Calculated properties

compound, symmetry, system, functional, remark, result, measured
trigonal AlB2P2As, "P3m1, no. 156", "(11-20) surface, 8.7 Å film", PBE, -, VBM depth below vacuum 5.12 eV, -
monoclinic W2MoSi6, "C2/m, no. 12", "(100) surface, 7.8 Å film", PBEsol, -, surface energy γ 2.70 J/m², -
orthorhombic Hf2AlTiC4, "Pmmm, no. 47", "neutral Hf vacancy (VHf), 32-atom cell", PBEsol+SOC, -, average DOS within approximately ±0.4 eV of the Fermi level 0.339 states/eV per atom, -
orthorhombic ordered SnS1.5Se0.5, "Imm2, no. 44", "Te at the Se position (TeSe), 1 in 4", PBE, -, computed maximum bandgap in the neighbourhood of the Fermi energy 0.255 eV; computed energy gap between occupied and unoccupied states 0.255 eV, -
tetragonal ordered Hf0.5Zr0.5SiO4, "I-4m2, no. 119", "B at the Si position (BSi) (site 2 of 2), 1 in 8", r²SCAN, -, substitution energy 4.26 eV, -
tausonite (SrTiO3), -, -, LDA, -, atomic volume 11.5 Å³/atom, volume 11.85 Å³/atom (diffraction)
B2 PdAl, -, -, SevenNet-0 (machine-learned potential), -, atomic volume 14.6 Å³/atom, -
trigonal CdHgZnS3, "P3m1, no. 156", "Sb at the S position (SbS) (next to 1 Cd and 3 Zn), 16.7% Sb", PBE, -, cell length a 4.121 angstrom; c 10.50 angstrom; ⟨d⟩ from the doped site to its 4 NNs 2.740 angstrom; relative change in volume per atom 5.750 %, -
rhombohedral Li16TaNbP8O, "R3, no. 146", "neutral Cu at an interstitial site (Cu_i), 27-atom cell", PBEsol, -, maximum displacement of a host atom from its unrelaxed position 2.143 angstrom, -
trigonal Bi2SbTe3, "P3m1, no. 156", "neutral Te-on-Sb antisite defect (TeSb) (3-fold site), 36-atom cell, from the pure elements", r²SCAN+D3(BJ), doubtful: it includes the strain energy of another functional's geometry, formation energy 0.01 eV, -
monoclinic Pt4Ni3, "Cm, no. 8", "Ag at the Ni position (AgNi) (site 2 of 3), 16.7% Ag", r²SCAN, -, average DOS within approximately ±0.4 eV of the Fermi level 0.880 states/eV per atom; spin polarization near the Fermi level -37.99 %; total magnetic moment per cell 6.473 Bohr magnetons; largest atomic spin magnetic moment 1.028 Bohr magnetons, -
orthorhombic NiPdSi2, "Pmn2_1, no. 31", "(100) surface, 5.1 Å film", PBEsol, -, work function φ 4.59 eV, -
monoclinic ordered Sn0.5Ge2Si0.5N4, "C2/m, no. 12", "neutral Si-on-Ge antisite defect (SiGe) (6-fold site), 28-atom cell, from the pure elements", AM05, doubtful: it includes the strain energy of another functional's geometry, formation energy -2.21 eV, -
monoclinic ordered Cs0.5Na0.5HO, "Pm, no. 6", "neutral O vacancy (VO) (6-fold site), 48-atom cell", r²SCAN0, -, computed maximum bandgap in the neighbourhood of the Fermi energy 4.022 eV; computed energy gap between occupied and unoccupied states 4.022 eV, -
monoclinic SnGe2N4, "P2_1/m, no. 11", "(010) surface, 6.4 Å film", PBE+D3, doubtful: it includes the strain energy of another functional's geometry, surface energy γ 1.72 J/m², -
ordered ZrS0.5SeTe0.5, -, 2D sheet, r²SCAN+rVV10, -, electron affinity χ 5.02 eV, -